Calculated properties

Task: estimate the GGA-PBE result for Mn substituting for Ni in CoNiGeSi3 (space group R3m) (1 in 4).
Answer: density of states within about 0.4 eV of the Fermi energy 0.379 states/eV per atom, spin polarization near the Fermi level -14.02 %, total magnetization of the cell 1.208 Bohr magnetons and largest atomic spin magnetic moment 0.986 Bohr magnetons

Task: estimate the GGA-PBE result for substitutional Ta on the Zr site in CuAl2-type NiZr2 (site fraction 1/16).
Answer: density of states within about 0.4 eV of the Fermi energy 1.155 states/eV per atom

Task: estimate the GGA-PBEsol result for a two-dimensional structure of SnHf3Se8 (space group P-3m1) (thickness 1 layer).
Answer: work function Φ 5.68 eV

Task: estimate the GGA-PBE result for Bi4PO4Cl (space group C2/m).
Answer: calculated direct gap Eg,dir 0.452 eV

Task: estimate the rev-vdW-DF2 result for substitutional B on the Ga site in Al2Ga (space group P-3m1) (site fraction 1/9) (remark: doubtful: it includes the strain energy of another functional's geometry).
Answer: energy of substitution 1.90 eV

Q: What does optB88-vdW give for a two-dimensional structure of MoWTe4?
A: The work function Φ is 4.05 eV.

In experiments on LaAlO3 (R-3c), a = 3.792 Å (pseudocubic, 298 K, pseudocubic cell) and the density is 6.51 g/cm³ (pseudocubic perovskite, single crystal, 298 K).
Task: estimate the GGA-PBEsol result for rhombohedral lanthanum aluminate (space group R-3c).
Answer: a 5.353 angstrom, unit-cell parameter c 13.05 angstrom, density 6.580 g/cm³, average nearest-neighbour interatomic distance 2.016 angstrom and smallest interatomic separation 1.899 angstrom

Q: What does HSE06@PBE give for ZrGeO4 (zirconium germanate) (space group I4_1/a)?
A: The calculated bandgap is 5.98 eV.

Measurements on PbHfO3 (perovskite, Pbam) find a band gap of 3.4 eV (optical measurement).
Q: What does GGA-PBE give for PbHfO3 (lead hafnate) (space group P4mm)?
A: The calculated bandgap is 2.29 eV.

Task: estimate the GGA-PBEsol result for Al6P2Sb3As (space group Cm) (remark: doubtful: it includes the strain energy of another functional's geometry).
Answer: ΔHf -0.28 eV per atom

Q: What does GGA-PBEsol give for a neutral vacant Na site (site 1 of 4) in Na6AsPSe8 (space group P-4) (vs. pure elements, 32 atoms/cell)?
A: The defect formation energy is 2.53 eV.

Task: estimate the MS2 result for purple plague (AuAl2) (space group Fm-3m).
Answer: density of states within about 0.2 eV of the Fermi energy 0.300 states/eV per atom and mean Fermi speed 11.13 10⁵ m/s

Q: What does GGA-PBEsol give for the (10-10) face of FeMn3Te4 (space group P-3m1) (d_slab = 7.1 Å)?
A: The magnetic moment per atom is 1.59 μB per atom.

When bulk SnS2 (P-3m1) is measured, the smallest direct gap is 2.88 eV (optical measurement).
Q: What does HSE give for a two-dimensional structure of 1T-tin disulfide (2-layer)?
A: The calculated direct gap Eg,dir is 2.573 eV.

Task: estimate the GGA-PBEsol result for the (10-10) surface of NiZnGa2 (space group P-3m1) (6.7 Å film).
Answer: surface formation energy 1.01 J/m²

Q: What does DFT-LDA give for a neutral B interstitial defect in tetragonal zirconium dihydride (cell size N_atoms = 24)?
A: The density of states within about 0.4 eV of the Fermi energy is 0.281 states/eV per atom.

Q: What does rev-vdW-DF2 give for Cs2PdPt2Se4 (space group Fmmm)?
A: The ΔHf is -0.68 eV per atom.

Task: estimate the DFT-LDA result for TiZrSi2 (space group Pmn2_1) (remark: doubtful: it includes the strain energy of another functional's geometry).
Answer: ΔHf -0.91 eV per atom

Q: What does HSE give for Si2GeSn (space group P3m1)?
A: The calculated bandgap is 0.16 eV.

Q: What does GGA-PBE give for the (100) face of WTa (space group Cmmm) (d_slab = 9.7 Å)?
A: The density of states within about 0.2 eV of the Fermi energy is 1.211 states/eV per atom.

Task: estimate the r²SCAN result for the (010) surface of Na6ZnGe2 (space group C2/m) (5.2 Å film).
Answer: surface formation energy 0.35 J/m²

Q: What does AM05 give for the (010) surface of SrCaCd4Sb4 (space group C2/m) (7.0 Å film)?
A: The EA is 3.32 eV.

Task: estimate the GGA-PBE result for the (001) face of Al5Zn2 (space group C2/m) (d_slab = 8.3 Å).
Answer: surface formation energy 0.94 J/m²

Task: estimate the GGA-PBE result for the (110) face of NbZrHfN3 (space group I4mm) (d_slab = 8.9 Å).
Answer: density of states within about 0.2 eV of the Fermi energy 0.349 states/eV per atom

Q: What does GGA-PBE give for BaSrTi2O6 (BST50) (space group I4mm)?
A: The a is 5.607 angstrom and the unit-cell parameter c is 8.154 angstrom.

Q: What does HSE06@PBE give for a two-dimensional structure of Ge2CO2 (space group I-4m2) (3-layer)?
A: The calculated bandgap is 2.85 eV.

Task: estimate the PET-OMat-S+D3(BJ) (machine-learned potential) result for the (10-10) surface of ScAlN2 (space group R-3m) (4.3 Å film).
Answer: surface formation energy 3.15 J/m²

Q: What does GGA-PBE give for the (010) face of B27 titanium monosilicide (d_slab = 5.4 Å)?
A: The work function Φ is 4.04 eV.

Q: What does SevenNet-0+D3(BJ) (machine-learned potential) give for substitutional Sb on the Ti site in SnTiS2Se2 (space group P3m1) (site fraction 1/4) (remark: doubtful: it relaxed to a cell whose proportions differ from the given one's by over 8%)?
A: The energy of substitution is 2.52 eV.

Task: estimate the GGA-PBEsol result for the (001) face of γ-TaNO (d_slab = 12.8 Å).
Answer: EA 4.47 eV

Q: What does r²SCAN+D4 give for a neutral vacant Al site in AlBSb2 (space group R3m) (cell size N_atoms = 28)?
A: The density of states within about 0.4 eV of the Fermi energy is 0.189 states/eV per atom.

Q: What does GGA-PBE give for CrLiPBr (space group P3m1)?
A: The magnetic moment per atom is 0.75 μB per atom.